Ni5Lu (P6/mmm)
functional: MACE-MPA-0 (machine-learned potential)
cell volume per atom: 13.3 Å³ per atom
experiment: volume 13.39 Å³/atom (diffraction)

SnRb2Br3I3 (Fmm2), same cell size and shape as Cs2SnBr3I3
functional: HSEsol
computed band gap: 1.32 eV

MgO (Fm-3m), +1.6% (111) biaxial strain
functional: GW (G₀W₀@PBE)
computed band gap: 6.47 eV
experiment: unstrained MgO (Fm-3m): band gap 7.77 eV (reflectance)

ordered W0.5Mo0.5O3, 2D sheet, +1.5% uniaxial strain along the shortest lattice vector, other dimensions fixed
functional: PBE
average nearest-neighbor distance: 1.789 Å
thickness between the outermost atoms: 6.382 Å
minimum first-shell distance around O: 1.678 Å
distance from O to its farthest first-shell neighbor: 2.037 Å